Calculations on SnPtSe (space group Pca2_1) with DFT (r2SCAN) yield a crystal density of 10.35 g/cm3, a decomposition energy ΔEd (compound minus competing phases) of -115 meV atom⁻¹ and a cohesive energy of 4.46 eV per atom.
In the lab, ScF3 (Pm-3m) shows a density of 2.5 g/cm³ and a cohesive energy of 5.86 eV per atom (heats of formation). With r²SCAN+rVV10, we obtain for cubic ScF3 a crystal density of 2.60 g/cm3, a decomposition energy ΔEd (compound minus competing phases) of 9 meV atom⁻¹ and a cohesive energy of 5.99 eV per atom.
Calculations on VTaCN (space group R3m) with DFT (r2SCAN) yield a total magnetic moment per atom of 0.00 μ_B/atom.
When TlBr (Pm-3m) is measured, the band gap is 2.68 eV (cubic, 298 K). Calculations on CsCl-type TlBr (space group Pm-3m) with an optimally tuned hybrid with spin-orbit coupling yield a theoretical band-gap energy of 2.30 eV.
When CuFe2O4 (phase not stated) is measured, the formation enthalpy is -231.35 kcal/mol, or -1.4332 eV/atom (298 K). Calculations on CuFe2O4 (space group Cm) with DFT (r2SCAN) yield a formation enthalpy of -1.36 eV per atom.
With HSEsol, we obtain for MgNaSb (space group P6_3/mmc) a total magnetic moment per atom of 0.00 μ_B/atom.
Experiment gives Zr2Co (I4/mcm) a volume of 18.62 Å³/atom (diffraction). With DFT (r2SCAN), we obtain for Zr2Co (space group I4/mcm) a V/N of 18.6 A^3/atom.
Calculations on Mn2HF3 (space group P-42_1m) with r²SCAN+U yield a G of 28 GPa and an E of 76 GPa.
With DFT (r2SCAN), we obtain for scheelite WSrO4 (space group I4_1/a) (gap: HSE06, wavelength: 589, thickness: 500) a theoretical Kane energy EP of the lowest direct interband transition of 0.00 eV.
With DFT (PBE), we obtain for LaCaIO6 (space group P-31c) a formation enthalpy of -1.87 eV per atom.
Calculations on VLiSe2 (space group P-3m1) with DFT (r2SCAN) yield a highest magnetic moment on any atom of 1.85 μ_B, a volume magnetization μ0M of 0.31 T, an absolute value of the spin polarization at EF of 100 % and an energetic preference for ferromagnetism over the lowest-lying alternative ordering of 2 meV per magnetic atom.
With hybrid DFT (HSE06), we obtain for IrSn2TlS6 (space group C2/m) a theoretical minimum vertical gap between the valence and conduction bands of 2.14 eV.